Simulation summary

compound & space group & system & functional & remark & result & experiment \\
\hline
Mg2ZrTiO6 & I4/m & - & r2SCAN & doubtful: it includes the strain energy of another functional's geometry & formation energy per atom -3.02 eV per atom & - \\
Sn2Zn2GeO8 & C2/m & - & TPSS & - & average volume per atom 12.7 Å³/atom & - \\
Sn6TeS2Se3 & Cm & - & PET-OMAD-S (machine-learned potential) & - & average volume per atom 27.0 Å³/atom & - \\
ordered MoS0.5Te1.5 & P3m1 & +2% (0001) biaxial strain, out-of-plane dimension fixed & rev-vdW-DF2 & - & mean nearest-neighbour (NN) spacing 2.646 angstrom; minimum first-shell distance around Mo 2.475 angstrom; longest Mo bond length in the first coordination shell 2.747 angstrom & - \\
Nb2ZrHf2N5 & I4mm & - & PET-MAD-S 1.6 (machine-learned potential) & - & isotropic shear modulus μ (Hill approximation) 106.1 GPa; VRH Young's modulus 276.6 GPa; stiffness matrix element C11 406.6 GPa; stiffness matrix element C12 218.5 GPa; stiffness matrix element C13 98.96 GPa; stiffness matrix element C33 472.7 GPa & - \\
Ca2GeO4 & Pbam & - & PBE & - & softest optical mode frequency at q = 0 (negative if unstable) 35.79 cm⁻¹ & - \\
GeS & Pnma & constrained to the GeSe lattice & rev-vdW-DF2 & - & calculated energy gap 1.38 eV & unstrained GeS (Pnma): band gap = 1.6 eV \\
α-NiS & P63/mmc & +1% biaxial strain in the (0001) plane & MACE-MPA-0 (machine-learned potential) & - & E_strained − E_unstrained 1.638 meV per atom; average in-plane normal stress (+ tensile, − compressive) 1.938 GPa & - \\
BaPbHf2O6 & P4/mmm & - & PBE & doubtful & orientationally averaged effective hole mass (harmonic average) 1.562 m0 & - \\
SnSiGeO6 & P1 & (001) biaxial strain, ε = -3% & r²SCAN+rVV10 & doubtful & orientationally averaged effective hole mass (harmonic average) 4.883 m0 & - \\
AgMo6S8 Chevrel phase & - & [1-100] axis strained uniaxially by +1.5% & PBE & - & E_strained − E_unstrained 0.850 meV per atom; tension-positive uniaxial stress 0.962 GPa & - \\
Pt3Co2Ni & Cmmm & - & EAM (force field) & - & bulk modulus K 228 GPa & - \\
GaPSe4 & I-4 & (001) biaxial strain, ε = -3.6% & HSE06@PBE & - & calculated energy gap 2.25 eV & - \\
GeSe & - & 2D form, uniaxial ΔL/L_0 = -1% along the in-plane direction orthogonal to a shortest lattice vector & PBE & - & EA 3.35 eV & - \\
RhMo & P-6m2 & - & PBEsol & - & mass per unit volume 11.51 g/cc; mean nearest-neighbour (NN) spacing 2.713 angstrom; a-axis length 2.742 angstrom; c-axis lattice parameter 4.407 angstrom; Rh-site bond length averaged over the 12 nearest neighbours 2.727 angstrom & - \\
ordered Cd0.5Zn0.5Te & R3m & -2.25% (0001) biaxial strain, out-of-plane dimension fixed & bond-order (force field) & without LO-TO splitting & ω_max(Γ) 238 cm⁻¹ & - \\
Pb3Sr2BaO9 & P4/mmm & - & r2SCAN & - & mass per unit volume 7.731 g/cc; mean nearest-neighbour (NN) spacing 2.297 angstrom; a-axis length 4.258 angstrom; c-axis lattice parameter 12.77 angstrom; Pb-site bond length averaged over the 6 nearest neighbours 2.129 angstrom & - \\
Al6P3As2Sb & Cm & - & PBEsol+D3 & - & orientationally averaged effective hole mass (harmonic average) 0.284 m0 & - \\
ordered Si0.5Ge0.5 & Cc & - & PBE & - & formation energy per atom 0.02 eV per atom & - \\
HfSnC2 & Cm & +1.5% shear strain between [010] and [001] & PBE & - & mean nearest-neighbour (NN) spacing 2.184 angstrom; minimum first-shell distance around Hf 2.178 angstrom; longest Hf bond length in the first coordination shell 2.188 angstrom & - \\
Mg2SiO4 & Pbam & - & TPSS & doubtful: it includes the strain energy of another functional's geometry & relative energy vs. the Pnma polymorph 132.9 meV per atom & - \\
rutile NiF2 & P42/mnm & - & PBEsol & - & effective mass of electrons 2.04 m0 & - \\
anti-NiAs-type NbN & - & - & PBE & - & softest optical mode frequency at q = 0 (negative if unstable) 169.4 cm⁻¹ & - \\
Heusler InCu2La & - & [111] axis strained uniaxially by -3% & WC & without LO-TO splitting & ω_max(Γ) 172 cm⁻¹ & - \\
InTe & R3m & - & PBE & - & calculated E_g^dir 0.210 eV & InTe (I4/mcm): band gap = 0.22 eV (polycrystal, optical absorption) \\
tetragonal Ru2Si3 & P-4c2 & +1.5% biaxial strain in the (001) plane, other dimensions held & PBEsol & doubtful & E_strained − E_unstrained 9.372 meV per atom & - \\
PdCuAgCo & P3m1 & (0001) biaxial strain, ε = +1.6% & PBEsol & - & relative change in the (0001) interplanar spacing -1.416 % & - \\
WNbS3Se & P3m1 & - & LAK & doubtful: the average over energy may be far from the value at the Fermi level itself, and can even change the other way & DOS near E_F (about ±0.2 eV) 0.440 states/eV per atom & - \\
ScAuF4 & R-3m & - & PW91 & doubtful & orientationally averaged effective hole mass (harmonic average) 4.629 m0 & - \\
AgLiS & F-43m & - & MACE-MPA-0 (machine-learned potential) & - & polycrystalline P-wave velocity 3.940 km s⁻¹; transverse acoustic velocity v_T in polycrystalline form 1.886 km s⁻¹; Θ_D (elastic) 239.3 K & - \\
Sn2ZrHfSe8 & C2 & (010) biaxial strain, ε = -2% & PBEsol & - & effective mass of electrons 0.58 m0 & - \\
ordered Hf0.5Zr0.5C & R-3m & [1-100] axis strained uniaxially by -1.2% & PBE & - & calculated energy gap 0.00 eV & - \\